{"formula": "tetragonal calcium indium arsenide Ca₂In₃As₃", "sg": "No. 99", "case": "-0.5% uniaxial strain along [110]", "xc": "PBEsol", "volume per atom [Å³ per atom]": 23.0}
{"formula": "tetragonal tin zinc sulfide Sn₄ZnS₅", "sg": "No. 139", "xc": "PET-OMAD-S (machine-learned potential)", "lowest optical-branch frequency at the BZ center (negative for an imaginary mode) [cm^-1]": -135.1}
{"formula": "spinel CdCr2S4", "sg": "Fd-3m", "case": "no spin", "xc": "r2SCAN", "a [Å]": 10.05, "calculated density [g/cm^3]": 4.512, "average nearest-neighbor distance [Å]": 2.378, "experiment": "CdCr2S4 (cubic spinel, Fd-3m): a = 10.247 Å (300 K, X-ray diffraction); CdCr2S4 (spinel, Fd-3m): density = 4.23 g/cm³ (experimental density)"}
{"formula": "fluorite TiO₂", "sg": "No. 225", "xc": "AM05", "Hill-averaged Poisson ratio": 0.350, "experiment": "TiO2 (rutile, P42/mnm): Poisson's ratio = 0.28"}
{"formula": "monoclinic MnFeCoNi intermetallic", "sg": "No. 10", "case": "-2.25% biaxial strain in the (001) plane, other dimensions held", "xc": "MEAM (force field)", "energy difference ΔE with respect to the unstrained lattice [meV atom⁻¹]": 16.96, "mean in-plane stress σ∥ (positive = tensile) [GPa]": -11.20}
{"formula": "cubic platinum beryllium silicide Pt₂BeSi", "sg": "No. 225", "case": "on the lattice of Pt2BeGa", "xc": "PBE", "D(E) averaged from about 0.2 eV below to about 0.2 eV above EF [states/eV per atom]": 0.460, "average Fermi velocity [10⁵ m/s]": 7.057}
{"formula": "cubic LiI", "case": "at 1 GPa", "xc": "r2SCAN", "calculated smallest direct gap [eV]": 5.417, "experiment": "LiI (Fm-3m) at ambient pressure: band gap = 6.4 eV"}
{"formula": "trigonal magnesium cadmium zinc sulfide Mg₃CdZn₂S₆", "sg": "No. 156", "xc": "PBEsol", "hole effective mass mh* harmonically averaged over directions [m_e]": 0.605, "GH [GPa]": 20.90, "modulus of elasticity (Hill average) [GPa]": 56.57, "elastic modulus C11 [GPa]": 93.80, "elastic modulus C12 [GPa]": 52.72}